Formula, Symmetry, Theory, Result, measured
Co6LuYB4, P6/mmm, PET-OMAD-S (machine-learned potential), isotropic shear modulus μ (Hill approximation) 112.9 GPa; Hill Young's modulus E_H 287.5 GPa; elastic stiffness constant C11 366.2 GPa; elastic stiffness constant C12 106.7 GPa; elastic stiffness constant C13 161.3 GPa; elastic stiffness constant C33 310.0 GPa, -
NaLi3Te2, Pn-3m, PET-OMAD-S (machine-learned potential), "isotropic shear modulus μ (Hill approximation) 9.94 GPa; Hill Young's modulus E_H 26.58 GPa; maximum phonon frequency at Γ (simulation cell) 322.6 cm^-1; E_mix (ref. Li2Te and Na2Te, both Fm-3m) 44.03 meV/atom; polycrystalline Poisson's ratio ν (Hill average) 0.337; speed of sound (longitudinal, polycrystalline) 3.510 km s⁻¹", -
AlSc3N4, I4/mmm, DFT (PBEsol), isotropic shear modulus μ (Hill approximation) 165.1 GPa; Hill Young's modulus E_H 395.7 GPa; elastic stiffness constant C11 406.4 GPa; elastic stiffness constant C12 111.5 GPa; elastic stiffness constant C13 125.9 GPa, -
AuRh3Mg4, Im-3m, PET-OMAD-S (machine-learned potential), "isotropic shear modulus μ (Hill approximation) 52.86 GPa; Hill Young's modulus E_H 137.6 GPa; maximum phonon frequency at Γ (simulation cell) 327.1 cm^-1; E_mix (ref. MgRh and MgAu, both Pm-3m) -35.03 meV/atom; polycrystalline Poisson's ratio ν (Hill average) 0.302; speed of sound (longitudinal, polycrystalline) 4.736 km s⁻¹", -
ZnCaC2O6, R-3, PET-OMAD-S (machine-learned potential), "isotropic shear modulus μ (Hill approximation) 38.00 GPa; Hill Young's modulus E_H 100.9 GPa; maximum phonon frequency at Γ (simulation cell) 1398 cm^-1; E_mix (ref. CaCO3 and ZnCO3, both R-3c) 0.343 meV/atom; polycrystalline Poisson's ratio ν (Hill average) 0.327; speed of sound (longitudinal, polycrystalline) 6.486 km s⁻¹", -
sphalerite-type cadmium selenide, -, DFT (PBEsol), isotropic shear modulus μ (Hill approximation) 15.61 GPa; Hill Young's modulus E_H 42.62 GPa; elastic stiffness constant C11 64.58 GPa; elastic stiffness constant C12 46.57 GPa; elastic stiffness constant C44 22.56 GPa; maximum phonon frequency at Γ (simulation cell) 183.5 cm^-1, "CdSe (F-43m): Young's modulus 53 GPa (film, on GaSb (211)B substrate, nanoindentation); CdSe (P63mc): shear modulus 15.29 GPa (polycrystal, 295 K, from pulse-echo speeds of sound)"
CuAu-ordered GaAlAs2, P-4m2, PET-OMAD-S (machine-learned potential), "isotropic shear modulus μ (Hill approximation) 36.58 GPa; Hill Young's modulus E_H 92.46 GPa; polycrystalline Poisson's ratio ν (Hill average) 0.264; empirical-model Hv 5.524 GPa; speed of sound (longitudinal, polycrystalline) 5.042 km s⁻¹; polycrystalline shear wave velocity 2.857 km s⁻¹", -
titanium monosulfide, P-6m2, PET-OMAD-S (machine-learned potential), isotropic shear modulus μ (Hill approximation) 109.8 GPa; Hill Young's modulus E_H 262.1 GPa; elastic stiffness constant C11 240.3 GPa; elastic stiffness constant C12 66.08 GPa; elastic stiffness constant C13 88.24 GPa; elastic stiffness constant C33 338.8 GPa, -